W2Mo2SSe7 [P3m1], +1.5% biaxial strain in the (0001) plane; LDA; calculated band gap: 0.27 eV
orthorhombic germanium selenide, +1.5% [010] uniaxial strain; r2SCAN; calculated band gap: 1.09 eV [experimental value: unstrained GeSe (Pnma): band gap 1.2 eV (optical)]
tungsten trioxide [Pm-3m]; MN12-SX; calculated band gap: 1.97 eV [experimental value: WO3 (P21/c): band gap 2.6 eV]
Ni2Mn [P-3m1]; HSE06 (remark: not the ground state); calculated band gap: 0.00 eV
MnNi5Cu2 [I4/mmm], pressurized to 4 GPa; r2SCAN; calculated band gap: 0.00 eV
CdSc2S4 [R-3m]; rSCAN; calculated band gap: 2.31 eV [experimental value: CdSc2S4 (spinel, Fd-3m): optical gap 2.3 eV (optical absorption)]
Nb16CuPt [Cmmm]; r2SCAN; calculated band gap: 0.00 eV
ordered In0.6Al0.2Ga0.2P0.2As0.8 [C2], biaxially strained by -4.5% in the (100) plane; AM05; calculated band gap: 0.38 eV
HfZrTaSe6 [Cm], on the lattice of HfZrTaS6; HSE06+D3(BJ); calculated band gap: 0.00 eV
Li3LuBi2 [P-3m1]; HSE06; calculated band gap: 0.00 eV
Cu2Se3 [R-3m]; HSE06+D3(BJ); calculated band gap: 0.00 eV
oxygen difluoride [Pnma]; HSE06+D3(BJ); calculated band gap: 5.34 eV
ZrCrAs [Pnma], constrained to the ZrCrP lattice; r2SCAN+rVV10; calculated band gap: 0.00 eV
ZrPt3S8 [P-3m1]; r2SCAN+rVV10; calculated band gap: 0.35 eV
YSc2GaN4 [P1], Cm order with 54% unlike pairs; r2SCANh; calculated band gap: 1.70 eV
Ca4Ni4Cd [C2/m]; HSE06; calculated band gap: 0.00 eV
PS2 [C2]; HSE06+D3; calculated band gap: 2.96 eV
Ta3BC3 [Imm2]; PBEsol; calculated band gap: 0.00 eV
Hf2ZrN2 [R3m], at 10 GPa; HSE06; calculated band gap: 0.00 eV
CoPt3Pd4 [C2/m]; HSEsol; calculated band gap: 0.00 eV
ordered Y3Ag2Al0.5Ga0.5 [C2/m], biaxially strained by +2.4% in the (010) plane; r2SCAN+rVV10; calculated band gap: 0.00 eV
SrAuO2 [C2/m], -0.5% [010] uniaxial strain; r2SCAN0; calculated band gap: 3.94 eV
Zr4S6SeTe [P3m1], on the lattice of Pt4S6SeTe; MS-B86bl; calculated band gap: 0.00 eV
VIn3O6 [R3], no spin; HSE06; calculated band gap: 0.00 eV
Ag2ZnSiSSe3 [Cm], Cm-ordered, unlike-pair fraction 50%; HSE06; calculated band gap: 1.93 eV
BaSbO3 [C2/m]; rSCAN; calculated band gap: 0.95 eV [experimental value: BaSbO3 (breathing-distorted cubic perovskite, Fm-3m): smallest direct gap 2.54 eV (powder, 300 K, diffuse reflectance spectroscopy)]
BaCuTeO6 [P-31m]; PBEsol+DMFT; calculated band gap: 0.00 eV
Ti2Ni3Si4 [P-3m1]; HSE06; calculated band gap: 0.00 eV
CrZn3 [I4/mmm], spin polarisation off; HSE06; calculated band gap: 0.00 eV
AgGa2PSe2 [I-4m2], biaxially strained by +0.5% in the (001) plane; r2SCAN; calculated band gap: 0.70 eV
ordered SnS0.4Se0.4Te0.2 [R3m], (10-10) in-plane biaxial strain of +1.6%, no out-of-plane cell relaxation; GW (G₀W₀@r2SCAN); calculated band gap: 0.25 eV
CaAg2SnSSe3 [P1]; HSE06; calculated band gap: 0.90 eV